Q: What does PBE give for Fe3Ni (space group No. 221) (on the lattice of Fe3Pt)?
A: The density of states within about 0.2 eV of the Fermi level is 1.222 states/eV per atom, the mean Fermi velocity is 2.776 10⁵ m/s, the spin polarisation near the Fermi level is -71.40 % and the largest spin moment on one atom is 2.700 μB.

Q: What does PBE+U give for FeCo3Ni8O16 (space group No. 160)?
A: The lattice constant a is 5.863 Å and the lattice constant c is 28.71 Å.

Q: What does PBEsol give for ordered Zr0.5Ti0.5N (space group No. 123)?
A: The density of states within about 0.2 eV of the Fermi level is 0.400 states/eV per atom and the mean Fermi velocity is 7.581 10⁵ m/s.

Task: estimate the LDA (VWN) result for Pd3NiSi8 (space group No. 47) (on the lattice of Co3NiSi8) (remark: doubtful: the average over energy may be far from the value at the Fermi level itself, and can even change the other way).
Answer: density of states within about 0.4 eV of the Fermi level 0.268 states/eV per atom

Task: estimate the PBE result for Sm6Co2Al (space group No. 71).
Answer: volume 26.0 Å³/atom

Q: What does PBE give for BaSrCoNiO5 (space group No. 47) (-3% biaxial strain in the (100) plane)?
A: The longest distance from Sr to its first shell of neighbours is 2.706 Å and the strain normal to the (100) plane is 3.068 %.

Q: What does PBE give for Pt2Si (space group No. 225)?
A: The bulk modulus is 209 GPa.

Task: estimate the GFN1-xTB (tight binding) result for In5Al3P7As (space group Cm) (-1.5% biaxial strain in the (001) plane).
Answer: energy relative to the unstrained cell 2.714 meV/atom and mean in-plane stress, positive in tension -1.205 GPa

In experiments on InAs (F-43m), the volume is 27.79 Å³/atom (diffraction).
Task: estimate the PET-MAD-S 1.6 (machine-learned potential) result for InAs (space group No. 194).
Answer: volume 23.3 Å³/atom

Q: What does MACE-MPA-0 (machine-learned potential) give for lonsdaleite (C) (space group P63/mmc) (+2% biaxial strain in the (0001) plane)?
A: The lowest optical phonon at the zone centre (negative if imaginary) is 564.3 cm⁻¹.

Task: estimate the PET-OMat-S (machine-learned potential) result for Ag3Zn3Si2 (space group Pmm2) (remark: doubtful: it relaxed to a cell whose proportions differ from the given one's by over 8%).
Answer: volume 16.3 Å³/atom

Task: estimate the r2SCAN result for mohite (Cu2SnS3) (-2.4% uniaxial strain along [010]).
Answer: energy relative to the unstrained cell 3.029 meV/atom and uniaxial stress, positive in tension -2.015 GPa

Experimentally, Al (Fm-3m) has a shear modulus of 26.5 GPa (298 K), a Young's modulus of 71 GPa (face-centered cubic), a Poisson's ratio of 0.33 (cast), a longitudinal speed of sound of 6.32 km/s (at 5 MHz) and a transverse speed of sound of 3040 m/s (298 K, rolled).
Q: What does EAM (force field) give for Al?
A: The shear modulus (Hill average) is 32.23 GPa, the Young's modulus (Hill average) is 85.37 GPa, the energy relative to the hcp structure is -19.01 meV/atom, the Poisson's ratio (Hill average) is 0.325, the longitudinal speed of sound in a polycrystal is 6.736 km/s and the transverse speed of sound in a polycrystal is 3.433 km/s.

Q: What does PBEsol give for KCoO2 (space group Cmme) (-1% biaxial strain in the (110) plane) (remark: doubtful)?
A: The electron effective mass is 2.95 m_e.

In experiments on unstrained W0.5Mo0.5Se2 (alloy, P63/mmc), the smallest direct gap is 1.56 eV (optical absorption at room temperature).
Q: What does PBE0 give for ordered W0.5Mo0.5Se2 (space group No. 59) (-3% uniaxial strain along [001])?
A: The calculated smallest direct gap is 2.263 eV.

As measured, Ba2In2O5 (Ima2) has an optical gap of 2.94 eV (at an unstated temperature, by diffuse reflectance spectroscopy, on a polycrystal).
Q: What does PBEsol give for orthorhombic Ba2In2O5 (+1.5% uniaxial strain along [001])?
A: The calculated band gap is 0.88 eV.

Q: What does LDA give for ScB7N8 (space group No. 44) (remark: doubtful: it includes the strain energy of another functional's geometry)?
A: The formation energy is -0.99 eV/atom.

Task: estimate the r2SCAN result for MnCoPt6 (space group P4/mmm).
Answer: volume 14.8 Å³/atom

Q: What does PW91 give for a sheet of Hf2S2SeTe (remark: doubtful)?
A: The density of states within about 0.2 eV of the Fermi level is 0.103 states/eV per atom.

Q: What does SevenNet-0+D3(BJ) (machine-learned potential) give for ordered Hf0.5Zr0.5Se2 (space group No. 59)?
A: The volume is 23.0 Å³/atom.

Task: estimate the revPBE result for SrCaPt3O8 (space group No. 160).
Answer: hole mass (harmonic mean over directions) 2.538 m_e

Task: estimate the rev-vdW-DF2 result for MgPb3O4 (space group No. 107).
Answer: density 7.565 g/cm³, mean distance to the nearest neighbour 2.135 Å, lattice constant a 5.693 Å, lattice constant c 9.616 Å and mean distance from the Pb site to its 4 nearest neighbours 2.343 Å

Task: estimate the r2SCAN result for BaNi2AsBi (space group No. 107).
Answer: density of states within about 0.2 eV of the Fermi level 0.674 states/eV per atom

Task: estimate the r2SCAN result for Ti2N2O (space group Cmc21).
Answer: electron effective mass 0.92 m_e